Simulation summary

We ran r2SCAN+DMFT at 600 K with a fixed double counting on Fe3Rh4Ga (space group P4/mmm) and found that its magnetic-ion contribution to the states at the poorer edge of the DMFT gap (0 if there is no gap or a wide band sets it) is 0.00 % and its average long-lived magnetic moment of the Fe atoms from DMFT is 2.87 Bohr magnetons. When the (113) surface of NdNi2Bi2 (space group P4/nmm) (no spin) is calculated with DFT (r2SCAN), the surface formation energy is 0.73 J/m². We ran r2SCAN+rVV10 on the (201) surface of TmNiSn (space group Pnma) (no spin) and found that its work function Φ is 3.79 eV. When Ca2CuNiN2 (space group Pmmm) is calculated with DFT (r2SCAN), the mass per unit volume is 4.29 g/cm^3, the ΔE vs. competing phases is 2 meV atom⁻¹, the energy of cohesion is 4.42 eV/atom and the total DOS at the Fermi energy is 0.22 per eV per atom. When the (114) surface of scheelite-type CaMoO4 (space group I4_1/a) is calculated with DFT (r2SCAN), the surface formation energy is 0.65 J/m². When orthorhombic Zr3N4 is calculated with hybrid DFT (HSE06), the formation energy per atom is -1.69 eV/atom. We ran DFT (r2SCAN) on SrTi(BO3)2 (space group R-3) and found that its mass per unit volume is 3.73 g/cm^3, its ΔE vs. competing phases is 8 meV atom⁻¹ and its energy of cohesion is 6.64 eV/atom. We ran DFT (r2SCAN) on the (112) surface of SrAg2Ge2 (space group I4/mmm) and found that its work function Φ is 4.00 eV. When Heusler Co2MnGa (space group Fm-3m) (u: 3.0, double counting: fixed, bands: r2scan, kelvin: 600) is calculated with r2SCAN+DMFT at 600 K with U = 3 eV and a fixed double counting, paramagnetic, the PM-state E_gap (DMFT) is 0.0 eV. Experiment gives Co2MnGa (L2_1 full Heusler, Fm-3m) a band gap of 0 eV (metallic, no gap). We ran r2SCAN+rVV10 on rocksalt BaSe and found that its cell volume per atom is 36.1 Å3/atom. Experiment gives BaSe (Fm-3m) a volume of 35.94 Å³/atom (diffraction). When RuAsP (space group P2/m) is calculated with DD-r2SCANH with spin-orbit coupling, the theoretical electronic band gap is 0.55 eV. Experiment gives RuAsP (phase not stated) a band gap of 0.8 eV. We ran DFT (r2SCAN) on rocksalt ThC and found that its net magnetization is 0.00 μ_B/atom. We ran AFQMC on the volume (with the RPA's size correction) on Li2AgSb (space group F-43m) and found that its auxiliary-field QMC bulk modulus B is 59.1 GPa, its V_AFQMC is 17.67 Å3/atom and its auxiliary-field quantum Monte Carlo correction to the volume is -0.9 %. Measurements on it find a volume of 17.83 Å³/atom (diffraction). We ran DFT (r2SCAN) on Cu7Be (space group Fm-3m) and found that its net magnetization is 0.00 μ_B/atom. When KNaSe3 (space group Cmc2_1) is calculated with hybrid DFT (HSE06), the theoretical electronic band gap is 1.41 eV. When TiNiAs (space group Pnma) is calculated with DFT (r2SCAN), the mass per unit volume is 7.38 g/cm^3, the ΔE vs. competing phases is -36 meV atom⁻¹, the energy of cohesion is 4.89 eV/atom and the total DOS at the Fermi energy is 0.65 per eV per atom. We ran DFT (r2SCAN) on the (11-20) surface of Li2Mg3Si2 (space group R-3m) and found that its work function Φ is 3.59 eV. We ran DFT (r2SCAN) on Ti6PtAu (space group Pm-3) and found that its net magnetization is 0.00 μ_B/atom. When Bi2Po3 (space group R-3m) is calculated with r2SCAN+rVV10, the bulk elastic modulus is 35 GPa. We ran DFT (r2SCAN) on ZrTaSb (space group I4/mmm) and found that its cell volume per atom is 21.1 Å3/atom. When NbCoAs (space group Pnma) is calculated with DFT (r2SCAN), the net magnetization is 0.27 μ_B/atom. We ran DFT (r2SCAN) on CoNi (space group R-3m) and found that its mass per unit volume is 9.22 g/cm^3, its ΔE vs. competing phases is 40 meV atom⁻¹, its energy of cohesion is 4.67 eV/atom and its total DOS at the Fermi energy is 1.00 per eV per atom. When the (21-30) surface of β-Si3N4 (space group P63/m) is calculated with DFT (r2SCAN), the surface formation energy is 2.44 J/m². Experiment gives Si3N4 (phase not stated) a mean surface energy of 1.8 J/m² (powder, clean, not oxidised). When AgZn2GaS4 (space group I-4) (light: lamp, lifetime: 1, gap: HSE06, bands: semilocal) is calculated with HSE06, with r2SCAN's spin-orbit correction, the theoretical cell absorber Eg is 2.48 eV. We ran r2SCAN+rVV10 on SiP (space group C2/m) and found that its shear elastic modulus is 25 GPa and its modulus of elasticity is 60 GPa. When BaAl2As2O7 (space group R32) is calculated with DFT (r2SCAN), the bulk elastic modulus is 69 GPa. When Tm3Zr (space group P6_3/mmc) is calculated with DFT (r2SCAN), the mass per unit volume is 8.82 g/cm^3, the ΔE vs. competing phases is 61 meV atom⁻¹ and the total DOS at the Fermi energy is 1.06 per eV per atom. When SrCa2O3 (space group P-3m1) is calculated with DFT (r2SCAN), the formation energy per atom is -3.11 eV/atom. When the (114) surface of In4SeS5 (space group Imma) is calculated with DFT (r2SCAN), the surface formation energy is 0.45 J/m². When CaPd2As (space group Pnma) is calculated with the RPA on formation and cohesion (on r2SCAN's orbitals), the cohesive energy in the random-phase approximation is 3.72 eV/atom. We ran DFT (r2SCAN) on BaCu4S3 (space group Pnma) and found that its formation energy per atom is -0.79 eV/atom. We ran DFT (r2SCAN) on Rb2AgAs (space group Cmcm) and found that its mass per unit volume is 4.43 g/cm^3, its ΔE vs. competing phases is -35 meV atom⁻¹ and its energy of cohesion is 2.27 eV/atom.